First-principles data

LDA gives cubic PbCsBr₃ a volume per atom of 38.2 Å^3/atom. In the lab, it shows a volume of 40.45 Å³/atom (diffraction). PBEsol gives AlMo₄C₃ [P6₃/mmc, No. 194] a volume per atom of 11.8 Å^3/atom. PBE+D3(BJ) predicts that Bi₂Hg₃S₂Cl₈ [C2/m, No. 12] (-3% biaxial strain parallel to (001)) has a volume per atom of 26.0 Å^3/atom. When unstrained Bi2Hg3S2Cl8 (C2/m) is measured, the volume is 26.40 Å³/atom (293 K, diffraction). PET-OMat-S (machine-learned potential) predicts that Cu₃Co₃FeNb [P4̄m2, No. 115] (-3.6% [001] uniaxial strain) has a volume per atom of 12.0 Å^3/atom.